[r2SCAN+U] double perovskite OsNiCa₂O₆: V/N = 11 A^3/atom
[r²SCAN] CsClO₄ (Cmcm): V/N = 19 A^3/atom [measured: CsClO4 (F-43m): volume 21.01 Å³/atom (diffraction)]
[r²SCAN] SrMnGe (P4/nmm): V/N = 24 A^3/atom [measured: volume 24.26 Å³/atom (diffraction)]
[HSEsol] Ag₂BaS₂ (I4/mmm): V/N = 22 A^3/atom [measured: Ag2BaS2 (P-3m1): volume 23.97 Å³/atom (diffraction)]
[r2SCAN+D4] ScCl3 (P63/m): V/N = 27 A^3/atom [measured: ScCl3 (R-3): volume 26.11 Å³/atom (293 K, diffraction)]
[r2SCAN+D4] zircon-type ScAsO₄ (I4₁/amd): V/N = 11 A^3/atom
[GGA-PBE] Pt₃CaB (P4mm): V/N = 16 A^3/atom
[r2SCAN+U] VO2 (Imma): V/N = 11 A^3/atom [measured: VO2 (P21/c): volume 9.79 Å³/atom (diffraction)]
[r²SCAN] CuFeC₂N₂ (R3m): V/N = 13 A^3/atom
[r2SCAN+rVV10] KMnHO (Cmce): V/N = 15 A^3/atom
[r²SCAN] BiAu₄Pr (F4̄3m): V/N = 22 A^3/atom
[r2SCAN+rVV10] CuLaO₂Br (Cmcm): V/N = 19 A^3/atom
[r²SCAN] Al₂CuSr (Cmcm): V/N = 22 A^3/atom
[r²SCAN] Zr2ZnGa2 (Fdd2): V/N = 18 A^3/atom
[r²SCAN] U₄LuN₅ (I4/mmm): V/N = 14 A^3/atom
[r²SCAN] CdLuRbF₆ (Imma): V/N = 21 A^3/atom